First-principles data

Compound & Symmetry & System & Theory & Remark & Result & measured \\
\hline
TaTiW$_{2}$ & Fm-3m, no. 225 & - & PET-MAD-S 1.6 (machine-learned potential) & - & modulus of rigidity (Hill average) 46.00 GPa; Hill-averaged Young's modulus 128.0 GPa; single-crystal elastic constant C11 244.0 GPa; single-crystal elastic constant C12 173.2 GPa; single-crystal elastic constant C44 54.81 GPa; Hill-averaged Poisson ratio 0.392 & - \\
CsKTi$_{2}$O$_{12}$I$_{2}$ & C2, no. 5 & (001) biaxial strain, ε = +2.4% & DSH & - & theoretical minimum direct band gap 5.710 eV & - \\
BaLi4Sb2 & R-3m & - & PET-OMat-S+D3(BJ) (machine-learned potential) & - & volume 23.4 A^3/atom & - \\
Al$_{8}$N$_{2}$P$_{4}$SbAs & Amm2, no. 38 & - & DFT-HSE06 & - & DOS within ~0.4 eV of E$_{F}$ 0.026 states/eV per atom & - \\
TaMoCN & P3m1, no. 156 & - & RPA@r2SCAN & - & E$_{form}$ -0.47 eV atom⁻¹ & - \\
PtAl & P63/mmc & - & DFT-r2SCAN & - & bulk modulus K 160 GPa & - \\
Mn$_{5}$Fe$_{2}$Co$_{7}$ & P4/mmm, no. 123 & - & MEAM (force field) & - & lowest optical-branch frequency at the BZ center (negative for an imaginary mode) 57.89 cm-1 & - \\
RuCu$_{3}$Al$_{4}$ & P4/mmm, no. 123 & - & HSE12s & - & single-crystal elastic constant C33 171.7 GPa; single-crystal elastic constant C44 104.9 GPa; Hill-averaged Poisson ratio 0.319; longitudinal wave velocity of the polycrystalline aggregate 5.878 km s⁻¹; speed of sound (shear waves, polycrystal) 3.032 km s⁻¹; Debye temperature from elastic wave velocities 428.1 K & - \\
LuOBr & Pmmn & - & HLE17 & - & theoretical minimum direct band gap 6.149 eV & - \\
CuSnF$_{6}$ & I4/m, no. 87 & - & optB88-vdW & doubtful: it includes the strain energy of another functional's geometry & E$_{form}$ -2.10 eV atom⁻¹ & - \\
W2MoO6 & P-31m & - & DFT-r2SCAN & - & theoretical band gap 0.00 eV & - \\
Chevrel-phase Mo$_{3}$Te$_{4}$ & - & - & DFT-r2SCAN & - & volume 26.4 A^3/atom & volume 24.94 Å³/atom (293 K, diffraction) \\
SiSe$_{2}$ & Ibam, no. 72 & -1.5% strain applied along the [100] axis & SevenNet-l3i5+D3(BJ) (machine-learned potential) & - & volume 26.3 A^3/atom & unstrained SiSe2 (Ibam): volume 28.25 Å³/atom (diffraction) \\
ScTaMoIr & F-43m & on the lattice of TiTaMoIr & DFT-r2SCAN & - & DOS within ~0.2 eV of E$_{F}$ 0.905 states/eV per atom; mean Fermi speed 3.479 10⁵ m/s; modulus of rigidity (Hill average) 107.8 GPa; Hill-averaged Young's modulus 283.7 GPa; single-crystal elastic constant C11 428.2 GPa; single-crystal elastic constant C12 169.9 GPa & - \\
CdGa$_{2}$SiO$_{6}$ & P-6m2, no. 187 & - & DFT-PBEsol & - & DOS within ~0.2 eV of E$_{F}$ 0.065 states/eV per atom & - \\
SnCdZn$_{5}$O$_{7}$ & R3m, no. 160 & - & DFT-PBEsol & - & DOS within ~0.4 eV of E$_{F}$ 0.079 states/eV per atom & - \\
K$_{2}$AgBr$_{7}$ & I4/mmm, no. 139 & - & DFT-HSE06 & - & theoretical band gap 1.28 eV & - \\
CrPt$_{5}$P & P4/mmm, no. 123 & ↑↓↑↓ spin stacking of (110) planes & r2SCAN-L & - & DOS within ~0.4 eV of E$_{F}$ 0.706 states/eV per atom; highest spin magnetic moment among all atomic sites 3.207 μB & - \\
MgPb$_{3}$Se$_{2}$Te$_{2}$ & Cmm2, no. 35 & - & evGW0@r2SCAN & - & theoretical band gap 1.14 eV & - \\
YSc$_{5}$SiSe$_{3}$S$_{2}$ & Cm, no. 8 & - & TM & doubtful: it includes the strain energy of another functional's geometry & E$_{form}$ -1.70 eV atom⁻¹ & - \\
Mg$_{5}$RhAg & P4/mmm, no. 123 & - & DFT-HSE06 & - & bulk modulus K 57 GPa & - \\
BaRhO$_{6}$I & P312, no. 149 & - & DFT-PBEsol & doubtful: two programs disagree under PBEsol & CBM effective mass 1.50 m0 & - \\
Li$_{6}$PO$_{5}$I & F-43m, no. 216 & - & DFT-HSE06 & - & theoretical minimum direct band gap 7.000 eV; harmonic average of the effective mass of holes over crystal directions 2.893 m0; median optical excitation energy 10.65 eV & - \\
MgV$_{2}$O$_{5}$ & Cmcm, no. 63 & +2.4% strain applied along the [001] axis & PBEsol+SOC & - & highest spin magnetic moment among all atomic sites 0.988 μB; maximum absolute m$_{orb}$ over all atomic sites 0.015 μB & - \\
V$_{2}$SnO$_{6}$ & P-31m, no. 162 & ferromagnetic & LAK & - & DOS within ~0.4 eV of E$_{F}$ 0.412 states/eV per atom; spin polarization near E$_{F}$ 99.90 %; highest spin magnetic moment among all atomic sites 1.019 μB & - \\
Hf$_{4}$Co$_{2}$NiPt & Pmm2, no. 25 & - & DFT-PBEsol & - & E$_{form}$ -0.62 eV atom⁻¹ & - \\
CSe2 & Pa-3 & - & DD-RSH-CAM & - & theoretical minimum direct band gap 4.929 eV & - \\
CsNaInBi & R3m, no. 160 & - & DFT (LDA) & - & CBM effective mass 0.33 m0 & - \\
VSeS & Pm, no. 6 & - & HSE06+D3(BJ) & - & theoretical band gap 0.00 eV & - \\
AuCuGaAl & F-43m, no. 216 & - & DFT-PBEsol & - & theoretical band gap 0.00 eV & - \\
HfTa$_{4}$Fe & C2/m, no. 12 & - & DFT-HSE06 & - & theoretical band gap 0.00 eV & - \\
Ag$_{5}$CoAl$_{4}$ & P4/mmm, no. 123 & - & PET-OMat-S (machine-learned potential) & - & single-crystal elastic constant C11 65.60 GPa; single-crystal elastic constant C12 91.11 GPa; single-crystal elastic constant C13 82.12 GPa; single-crystal elastic constant C33 160.6 GPa; single-crystal elastic constant C44 36.56 GPa & - \\